First-principles data

According to PBEsol+SOC, Mg₃FeO₄ [Pm3̄m] (remark: not the ground state) has a maximum site-projected spin moment of 3.329 μ_B and a maximum magnitude of the site-projected orbital moment of 0.231 μ_B. According to DFT-HSE06, NiC₂N₂SeS [Cm] (uniaxial strain ε = +3% along [010]) has a maximum site-projected spin moment of 1.558 μ_B. At the DFT-HSE06 level, Ba₂LaRuO₆ [P1̄] (under biaxial strain of +1% in the (100) plane, other dimensions fixed) (remark: not the ground state) shows a maximum site-projected spin moment of 1.899 μ_B, an elastic strain energy of 2.776 meV/atom and an average of the two in-plane principal stresses (tension taken as positive) of 2.799 GPa. Experimentally, unstrained Ba2LaRuO6 (P-1) has an ordered moment of 1.96 μB (powder, for Ru, neutron diffraction). At the DFT-PBEsol level, Ti2CuIn [P4/mmm] (remark: doubtful) shows a maximum site-projected spin moment of 0.177 μ_B. At the r2SCAN+rVV10 level, Cr₂Se₃ [R3̄c] shows a maximum site-projected spin moment of 3.179 μ_B. In the lab, Cr2Se3 (R-3) shows an ordered moment of 2.6 μB (for Cr, 6.5 K, quoted from the magnetic structure study of Adachi et al.). According to optB86b-vdW, Cd₂MnICl₅ [Cm] has a maximum site-projected spin moment of 4.417 μ_B. According to LDA+U, orthorhombic CuGeO3 [Pmma] (-1% uniaxial strain along [010]) (remark: not the ground state) has a maximum site-projected spin moment of 0.726 μ_B. According to DFT-HSE06, Ba₄ZnCuO₆ [C2/m] has a maximum site-projected spin moment of 0.650 μ_B. At the r2SCAN+rVV10 level, Sr₂MnO₂Cl₂ [I4/mmm] (uniaxial strain ε = -1.6% along [001]) shows a maximum site-projected spin moment of 4.220 μ_B, an elastic strain energy of 1.260 meV/atom and a longitudinal stress in uniaxial tension (+) or compression (−) of -1.516 GPa. At the PBEsol+SOC level, stannite Ag₂CoSnS₄ shows a maximum site-projected spin moment of 2.182 μ_B and a maximum magnitude of the site-projected orbital moment of 0.222 μ_B. At the WC level, BaSrMnTeO₆ [F4̄3m] (remark: not the ground state) shows a maximum site-projected spin moment of 4.283 μ_B. According to OFR2, Ba₂GdSbO₆ [Fm3̄m] has a maximum site-projected spin moment of 6.627 μ_B. At the SCAN+rVV10 level, LiFeBr₄ [I4̄] (remark: doubtful: it relaxed to a cell whose proportions differ from the given one's by over 8%) shows a maximum site-projected spin moment of 3.840 μ_B. At the r2SCAN-L level, LiRuF6 [P312] (+2.4% biaxial strain in the (0001) plane) shows a maximum site-projected spin moment of 2.082 μ_B, an elastic strain energy of 1.482 meV/atom and an average of the two in-plane principal stresses (tension taken as positive) of 1.611 GPa. At the DFT-HSE06 level, Eu₂SeTe [Pmmn] shows a maximum site-projected spin moment of 6.938 μ_B. According to DFT-PBEsol, YCrO₃ [R3̄c] (in the unit cell of LaCrO₃) has a maximum site-projected spin moment of 2.355 μ_B. Experiment gives unstrained YCrO3 (orthorhombic perovskite, Pnma) an ordered moment of 3 μB (for Cr, neutron diffraction). At the DFT-HSE06 level, LiLu2RuO6 [P21/c] (-0.8% uniaxial strain along [010]) shows a maximum site-projected spin moment of 1.838 μ_B, an elastic strain energy of 0.378 meV/atom and a longitudinal stress in uniaxial tension (+) or compression (−) of -1.363 GPa. According to PBEsol+U, Eu₃MgSe₂Te₂ [R3m] has a maximum site-projected spin moment of 6.739 μ_B. At the DFT (LDA) level, HgMn₃Se₃Te [P3m1] (remark: not the ground state) shows a maximum site-projected spin moment of 4.366 μ_B. At the rVV10 level, CaMgVI₆ [P312] ((0001) in-plane biaxial strain of +2%) shows a maximum site-projected spin moment of 2.741 μ_B, an elastic strain energy of 4.282 meV/atom and an average of the two in-plane principal stresses (tension taken as positive) of 0.933 GPa. According to DFT-HSE06, Sr₂RuAlO₆ [Fm3̄m] ((001) in-plane biaxial strain of +0.5%) (remark: not the ground state) has a maximum site-projected spin moment of 1.781 μ_B, an elastic strain energy of 0.596 meV/atom and an average of the two in-plane principal stresses (tension taken as positive) of 1.668 GPa. At the DFT-r2SCAN level, Cu₂NiSiO₄ [P2/m] (+1.6% uniaxial deformation along [001], cell otherwise fixed) shows a maximum site-projected spin moment of 1.638 μ_B, an elastic strain energy of 3.921 meV/atom and a longitudinal stress in uniaxial tension (+) or compression (−) of 7.708 GPa. At the DFT-HSE06 level, MnHgCl2 [C2/m] shows a maximum site-projected spin moment of 4.622 μ_B. According to DFT-PBEsol, RuNiAg₂ [Fm3̄m] has a maximum site-projected spin moment of 1.555 μ_B.